Calculations on IrCdNaH6 in No. 216 (at 7.5 GPa) with HISS+SOC yield a volume of 8.4 Å³/atom.
With OFR2, we obtain for Ca2SSe in No. 166 (+0.75% biaxial strain in the (0001) plane) a volume of 24.1 Å³/atom.
Calculations on Fe2SrPAs in No. 107 with PET-OMat-S (machine-learned potential) yield a volume of 17.4 Å³/atom.
Calculations on NiB in No. 141 with PBEsol yield a volume of 7.9 Å³/atom. As measured, NiB (Cmcm) has a volume of 8.02 Å³/atom (diffraction).